Calculated properties

formula; symmetry; case; method; remark; result; measured
Li4CTe6O; No. 189; -; PBE; -; mean atomic volume 24 Å³ per atom; -
GeSi4C4Sn; No. 44; +2% equibiaxial strain in (001), other strain components zero; PBE; -; "nearest-neighbor distance averaged over all atoms 2.016 angstrom; shortest C–neighbor distance in the first coordination shell 1.893 angstrom; distance from carbon to the furthest atom in its first coordination sphere 1.980 angstrom"; -
anatase hafnia; No. 141; [110]–[001] shear strain: +3.6%; PBEsol; without LO-TO splitting; top zone-centre optical mode 657 cm⁻¹; unstrained HfO2 (monoclinic, P21/c): highest zone-centre phonon = 774 cm⁻¹ (highest Raman-active mode, Raman spectroscopy)
TiWAl6; No. 123; -; r2SCAN; -; electronic density of states near the Fermi level (within about 0.2 eV) 0.257 states/eV per atom; -
Ag2O (silver(I) oxide); No. 225; lattice fixed to that of Na2O; r2SCAN; -; "D(EF) 0.497 states/eV per atom; Fermi-surface average of vF 0.970 10⁵ m/s"; -
ordered InSb0.25As0.75; No. 215; -; RPBE; "doubtful; without LO-TO splitting"; top zone-centre optical mode 183 cm⁻¹; -
CuPt-ordered InP0.5As0.5; -; ε_[0001] = -1%, uniaxial; LDA; -; mean atomic volume 26 Å³ per atom; -
WSiAs; P4/nmm; -; PET-OMAD-S (machine-learned potential); without LO-TO splitting; top zone-centre optical mode 459 cm⁻¹; -
PbMgSSe; No. 160; -; r²SCAN+rVV10; -; calculated band gap 1.3 eV; -
Co3RhAl4; Im-3m; -1.5% biaxial strain in the (110) plane; PBE; doubtful; elastic strain energy 7.064 meV per atom; -
zinc-blende cadmium telluride; -; -1.5% biaxial strain parallel to (001); Stillinger-Weber (force field); -; mean atomic volume 34 Å³ per atom; unstrained CdTe (F-43m): volume = 34.01 Å³/atom (diffraction)
Mg4SSeTe2; No. 111; +1% equibiaxial strain in (001), other strain components zero; PBEsol; -; "minimum optical phonon frequency ω_min at the Γ point (imaginary modes negative) 58.29 cm⁻¹; mean electronic dielectric constant ε∞ 5.138; long-wavelength refractive index n∞ averaged over polarisation directions 2.267"; -
ordered W0.75Mo0.25O3; No. 99; -; PBE; doubtful; electron effective mass 0.23 m0; -
La2YLuO6; No. 6; -; vdW-DF-C09; doubtful: it includes the strain energy of another functional's geometry; formation energy per atom -3.7 eV/atom; -
CrTaC2; No. 166; spins antiparallel between neighbouring (10-11) planes; PBE; -; "electronic density of states near the Fermi level (within about 0.4 eV) 0.287 states/eV per atom; largest atomic spin magnetic moment 2.251 μB; energy referenced to the state obtained from a ferromagnetic (FM) initial guess -20.22 meV per Cr atom"; -
ordered Hf0.25Ti0.75Si; No. 6; -; PET-OMAD-S (machine-learned potential); -; formation energy per atom -0.9 eV/atom; -
HfSnO4; No. 13; -; PBE; -; mean atomic volume 14 Å³ per atom; -
Ba3SnTi2O9; P4/mmm; -; PBEsol; doubtful; harmonic average of the effective mass of holes over crystal directions 1.329 m0; -
CoSbO3; No. 99; +0.8% biaxial strain parallel to (001); rev-vdW-DF2; -; net magnetic moment μ 0.0 Bohr magnetons per atom; -
Mn6PbGe; No. 123; -; PBEsol; not the ground state; net magnetic moment μ 1.8 Bohr magnetons per atom; -
CuScSn2O6; No. 38; -; SevenNet-0 (machine-learned potential); -; mean atomic volume 13 Å³ per atom; -
SnTe (tin(II) telluride); -; two-dimensional (2D) nanosheet; HSE06@PBE; -; calculated direct gap Eg,dir 0.895 eV; -
Sc2InAlN4; P2/m; -1.5% biaxial strain in the (001) plane, other dimensions held; LDA; -; εs 40; -
K2Bi4S7; C2/c; -; r2SCAN; doubtful; harmonic average of the effective mass of holes over crystal directions 1.799 m0; -
BiRuO3; No. 99; under 10 GPa pressure; LDA; -; electronic density of states near the Fermi level (within about 0.2 eV) 0.590 states/eV per atom; -
Fe3MnPtNi; No. 99; -2.25% equibiaxial strain in (001), other strain components zero; PET-OMat-S (machine-learned potential); -; "elastic strain energy 14.85 meV per atom; mean biaxial stress (tension positive) -10.60 GPa"; -
TiSi2O6; No. 5; -; PBE; -; mean atomic volume 15 Å³ per atom; -
hexagonal zinc telluride; No. 186; -; GW (G₀W₀@PBE); -; calculated direct gap Eg,dir 2.269 eV; ZnTe (P63mc): band gap = 2.3 eV (nanostructure, micro-photoluminescence of single nanowires at room temperature)
Hg2GeSe4; No. 82; +1.5% equibiaxial strain in (100), other strain components zero; r2SCAN; -; "nearest-neighbor distance averaged over all atoms 2.480 angstrom; shortest Ge–neighbor distance in the first coordination shell 2.387 angstrom; distance from germanium to the furthest atom in its first coordination sphere 2.389 angstrom"; -
HfNbTi2Si4; Pmmm; at 2.5 GPa; r2SCAN; -; "cell length a 3.629 angstrom; length of lattice vector b 4.454 angstrom; c-axis length 7.552 angstrom; ρ_calc 6.522 g/cc; nearest-neighbor distance averaged over all atoms 2.593 angstrom; shortest Si–neighbor distance in the first coordination shell 2.559 angstrom"; -
wurtzite AlP; P63mc; at 1.5 GPa; PBE+D3; -; mean atomic volume 20 Å³ per atom; -
NaAgB2C2; No. 164; -; PET-OMat-S (machine-learned potential); -; mean atomic volume 10 Å³ per atom; -